Simulation summary

fluorite-type lutetium dihydride (Fm$\bar{3}$m), +0.5% biaxial strain parallel to (111) / CHGNet 0.3.0 (machine-learned potential) / V/N 11 Å^3/atom; vs lab value: unstrained LuH2 (Fm-3m): volume 10.62 Å³/atom (diffraction)
Ga$_{4}$AlN$_{5}$ (I$\bar{4}$m2), +0.75% biaxial strain parallel to (100) / GFN1-xTB (tight binding) / V/N 13 Å^3/atom
InAlN2 (P3m1) / DFT-r2SCAN / V/N 13 Å^3/atom
AlB$_{2}$N$_{3}$ (P6$_{3}$/mmc) / rev-vdW-DF2 / V/N 11 Å^3/atom
rock-salt lanthanum monosulfide / DFT-r2SCAN / V/N 26 Å^3/atom; vs lab value: volume 25.08 Å³/atom (diffraction)
HfTiN (Cmmm), +2.4% uniaxial strain along [001] / DFT-PBE / V/N 14 Å^3/atom
Sr$_{2}$GaSbO$_{6}$ (Fm$\bar{3}$m) / PET-OMAD-S (machine-learned potential) / V/N 12 Å^3/atom
Si2GeO6 (C2) / rigid-ion Morse (force field) / V/N 14 Å^3/atom
Mg$_{4}$Ag$_{3}$Au (Im$\bar{3}$m), -1.5% biaxial strain parallel to (001) / DFT-r2SCAN (remark: doubtful: the k-mesh, or the interpolation on it, may be too coarse) / V/N 18 Å^3/atom
CsRbVF$_{5}$ (Cmcm) / PBE+U / V/N 20 Å^3/atom
NaCl-type cesium chloride / DFT-r2SCAN / V/N 43 Å^3/atom; vs lab value: volume 43.24 Å³/atom (diffraction)
germanium tetrafluoride (I4/mmm) / PBE+D3(BJ) / V/N 13 Å^3/atom; vs lab value: GeF4 (I-43m): volume 16.50 Å³/atom (diffraction)